First-principles data

formula & symmetry & case & theory & remark & result & experimental value \\
\hline
Hf(NMe2)4 adsorbed on W(110), with half a layer of O in threefold hollows (2×1) & - & coverage 0.88 per nm², reacted: split into HfC6H18N3 (on O and W) and C2H6N (on W), 1 Hf-N bond opened & r²SCAN+rVV10 & not checked against measurements; other products may be lower & reactive adsorption energy relative to the gas-phase molecule (negative = exothermic) -3.30 eV & - \\
Al surface vacancy on Al/Zr-terminated L1_2-Al3Zr(100) & - & ideal cut, lowest-energy termination & RPBE & not checked against measurements & effective formation energy, measured from the perfectly stoichiometric bulk crystal at 300 °C 1.50 eV & - \\
lutetium-doped wurtzite AlN (16.7% of cation sites) & - & (0001) film at +3% biaxial strain, one quasi-random Al40Lu8N48 cell & DFT-PBEsol & the same calculation in HSE06 missed its lab check & calculated bandgap (counting any defect levels) 2.98 eV & - \\
EtOH adsorbed on AlN(0001), with NH2 on three in four of the top Al atoms and NH3 on the rest & - & coverage 1.00 per nm², intact & RPBE-D3//r²SCAN+rVV10 & not checked against measurements; the slab has an unscreened polarization field & energy of adsorption, negative when adsorption is favorable -0.46 eV & - \\
gas-phase reaction Ag(iPr-fmd) → Ag + iPr-fmd & - & iPr-fmd: N,N'-diisopropylformamidinato & PBE0-D3(BJ) & not checked against measurements & BDE at 298 K 186.9 kJ/mol; reaction entropy ΔSr (298 K, 1 bar) 140 J/(mol K) & - \\
one iridium atom incorporated on the scandium sublattice of Al3Sc at 0.2 Å below the Al/Sc-terminated (111) face & - & - & r²SCAN+rVV10 on rescaled rev-vdW-DF2 geometries & the same calculation in rev-vdW-DF2 missed its lab check on pure metals & Ir_Sc defect formation energy with chemical potentials from solid Ir and solid Sc 0.30 eV; segregation energy relative to the equivalent site 4.9 Å below the surface (negative if this site is favored) -1.18 eV & - \\
gas-phase EI fragmentation Ru(N2) + e⁻ → [N2]⁺ + Ru + 2e⁻ & - & - & B2GP-PLYP-D3(BJ)//ωB97X-D3(BJ) & not checked against measurements; an atom's spin-orbit lowering may be too small & thermochemical threshold at 0 K 16.29 eV & - \\
monoclinic hafnium oxide & - & S_{O} defect, charge -1, spin 1/2, on the O site with 3 Hf at a mean 2.08 Å, about C1 symmetry, nucleus: Hf with 7 O at 2.05 to 2.24 Å, 3.31 Å from the atom with the most spin & r²SCAN on HSE06 geometries & - & net unpaired spin inside the atomic Voronoi polyhedron 0.039 electrons & - \\
N_O in amorphous In-Ga-Zn-O (In:Ga:Zn = 10:1:1) & - & at an O site originally bonded to In at 2.01 Å, In at 2.12 Å, In at 2.14 Å & HSE06 (relaxed in HSE06) & a learned potential made the glass; not checked against measurements, and a related check on crystals missed; one site in one model & effective correlation energy U 0.16 eV & - \\
amorphous In-Ga oxide (In:Ga = 1:1) & - & O atom (bonded to 1 In and 2 Ga at 1.82 to 2.16 Å) (the higher in coupling of 2 such), defect-free, quenched sample 1 & r²SCAN with semicore states & such values missed their lab check; a learned potential made the glass & ¹⁷O NMR quadrupolar coupling parameter C_Q 5.58 MHz & - \\
B6O & R-3m & - & rev-vdW-DF2 & - & volume per atom 7.3 Å³ per atom & volume = 7.37 Å³/atom (diffraction) \\
aqueous-phase scission of the Si-C linkage by F⁻ in the SiF3-CH3 cluster representing a low-κ organosilicate dielectric & - & 2 further explicit waters, etchant at 1 mol/L, associative path & ωB97M-V/C-PCM//B3LYP-D4 & this method missed its lab check & ΔG(separated reactants → reactant complex) at 25 °C 40.5 kJ/mol; ΔG(INT) vs. separated reactants (adduct, 25 °C) -23.3 kJ/mol; Gibbs energy of the second transition state relative to the separated reactants (Si-O forms, Si-C breaks and H transfer, 25 °C) 104.8 kJ/mol; G(product complex) − G(separated reactants) at 25 °C -128.7 kJ/mol & - \\
cleavage of the Si–O bond by aqueous F⁻ in the SiF3-OSi(OSiH3)3 cluster model of SiO2 & - & 3 further explicit waters, etchant at 1 mol/L, associative path & ωB97M-V/C-PCM//B3LYP-D4 & this method missed its lab check & ΔG(TS4) vs. separated reactants (Si–O cleavage, 25 °C) -12.5 kJ/mol; G(product complex) − G(separated reactants) at 25 °C -36.6 kJ/mol & - \\
(110) surface of molybdenum carrying 3.6 Cl per nm² on the terrace & - & etch step *MoO2Cl + *Cl → MoO2Cl2(g) (the Mo is an adatom, and takes Cl from the terrace), 1.12 nm² cell & r²SCAN+rVV10 & - & ΔZPE of the barrier -0.01 eV; ZPE correction to the reaction energy with products fully separated 0.00 eV & - \\
C2H4* → CH2CH* + H* on the Si-terminated NbSi2(10-12) surface & - & - & optB88-vdW//rev-vdW-DF2 & not checked against measurements & energy change of the surface reaction, each species adsorbed on its own -0.12 eV & - \\
clean Cu(111) & - & ordered monolayer of the thiol C12H26S (R-SH → RS* + ½ H2, R = dodecyl), 3.64 molecules per nm², 1 per cell & optB88-vdW on rev-vdW-DF2 geometries & not checked against measurements; without the metal adatoms that real thiolates bind & reaction energy per molecule relative to the uncoated surface and gas-phase molecules (negative = favorable) -2.45 eV & - \\